- TlTeS [P1]: WC atomic volume 28.3 Å³/atom
- Ag5Li [Pmmm]: DFT (PBEsol) Debye temperature (elastic) 232.6 K
- PNO2F6 [C2/m], at a pressure of 3 GPa: HSE06+D3 atomic volume 10.9 Å³/atom
- Cs5AuO2Se [P4/mmm]: LAK ΔEf -1.24 eV/atom
- WMoN [P4/nmm]: DFT (PBEsol) computed Eg 0.00 eV
- Cd3IrAu2 [P4/mmm]: DFT (PBEsol) (remark: doubtful: it relaxed to a cell whose proportions differ from the given one's by over 8%) DOS within ~0.2 eV of EF 0.405 states/eV per atom, G_Hill 29.93 GPa, VRH Young's modulus 83.71 GPa, elastic stiffness c11 177.8 GPa, elastic stiffness c12 97.49 GPa, elastic stiffness c13 133.2 GPa
- MgZn5Se6 [Cm]: DFT (PBEsol) me* 0.11 m₀
- CrNi2Ag [P4/mmm]: N12 lowest q = 0 optical phonon frequency ν_opt (minus sign if imaginary) 93.43 cm^-1
- Ga2Al3Sb3As2 [Imm2]: DFT (r2SCAN) atomic volume 26.5 Å³/atom
- BaPtCdSn2 [Imm2]: DFT (PBEsol) lowest q = 0 optical phonon frequency ν_opt (minus sign if imaginary) 43.01 cm^-1
- Ag3CuCl4 [I-42m]: MACE-MPA-0 (machine-learned potential) ΔEf -0.54 eV/atom
- CePdGa6 [P4/mmm]: PBEsol+U+SOC magnetic moment per atom 0.03 μB/atom; vs measured: saturation moment per atom 0.1375 μB (layered tetragonal, single crystal, in a saturating field, 2 K, SQUID magnetization)